In2Bi2Se5 (P-3m1) was studied in DFT-LDA, where its volume per atom equals 26 Å^3/atom.

Within r2SCAN meta-GGA, tetragonal O8 Sc1 V2 Y1 (#82) is found to have a volume per atom of 11 Å^3/atom.

triclinic Cd4 Hg2 S4 Se1 Te1 (#1) ((001) plane strained biaxially by +1.5%) was studied in DFT (PBEsol), where its volume per atom equals 27 Å^3/atom.

trigonal Se2 Te1 Zn3 (#156) was studied in MS-B86bl, where its volume per atom equals 25 Å^3/atom.

Ag4Au2TaNbS8 (P-4m2) (-2% biaxial strain in the (001) plane) was studied in r2SCAN meta-GGA, where its volume per atom equals 26 Å^3/atom.

Within PET-MAD-S 1.6 (machine-learned potential), Li2MgCdSb2 (P-4m2) is found to have a volume per atom of 25 Å^3/atom.

Within r2SCAN meta-GGA, tetragonal ordered In0.25Ga0.75P0.5Sb0.5 (#115) ((001) plane strained biaxially by -2%) is found to have a volume per atom of 25 Å^3/atom.

Within HSEsol, ZrAu2Al (P63/mmc) is found to have a volume per atom of 18 Å^3/atom.

orthorhombic In1 Sc1 Zr4 (#65) was studied in PET-MAD-S 1.6 (machine-learned potential), where its volume per atom equals 23 Å^3/atom.

Pt2Se3Te (P3m1) was studied in HSE06+D3(BJ), where its volume per atom equals 20 Å^3/atom.

La2OSe2 (Ibam) was studied in HSE06 hybrid DFT, where its volume per atom equals 24 Å^3/atom.

Within r2SCAN meta-GGA, Ba2CoAgC (P4/mmm) is found to have a volume per atom of 25 Å^3/atom.

Within MACE-MPA-0 (machine-learned potential), cubic Mn4 Ru1 Ta1 (#216) ((111) plane strained biaxially by -2%) is found to have a volume per atom of 12 Å^3/atom.

Within HSE06 hybrid DFT, monoclinic ordered ZrTa0.5Nb0.5O4F (#3) is found to have a volume per atom of 13 Å^3/atom.

Within HISS+SOC, orthorhombic ordered GaP0.2As0.2Sb0.6 (#44) (P = 1 GPa) is found to have a volume per atom of 25 Å^3/atom.

When B2 Re1 Ti2 (P4/mbm) is measured, the volume is 11.09 Å³/atom (diffraction). Within HSE06 hybrid DFT, tetragonal B2 Re1 Ti2 (#127) is found to have a volume per atom of 11 Å^3/atom.

trigonal Pt1 Se8 Zr3 (#164) (P = 6 GPa) was studied in r2SCAN+D3(BJ), where its volume per atom equals 22 Å^3/atom.

Within r2SCAN+SOC, In5AsSb4 (R3m) is found to have a volume per atom of 34 Å^3/atom.

As measured, unstrained Rb2TeO3 (C2/m) has a volume of 22.73 Å³/atom (diffraction). trigonal rubidium tellurite (Rb2TeO3) (#150) ((0001) plane strained biaxially by +0.75%) was studied in HISS, where its volume per atom equals 23 Å^3/atom.

Within HSE06 hybrid DFT, orthorhombic Al1 Cu1 Sn1 (#46) is found to have a volume per atom of 18 Å^3/atom.

tetragonal F1 H3 K4 (#139) (P = 6 GPa) was studied in PET-MAD-S 1.6 (machine-learned potential), where its volume per atom equals 17 Å^3/atom.

orthorhombic ordered In0.25Ga0.5Al0.25P (#25) was studied in DFT (PBEsol), where its volume per atom equals 21 Å^3/atom.

TiPdNi2Ge2 (P4mm) was studied in DFT (PBEsol), where its volume per atom equals 14 Å^3/atom.

Within r2SCAN meta-GGA, tetragonal Br2 Ca3 I1 Sb1 (#123) is found to have a volume per atom of 34 Å^3/atom.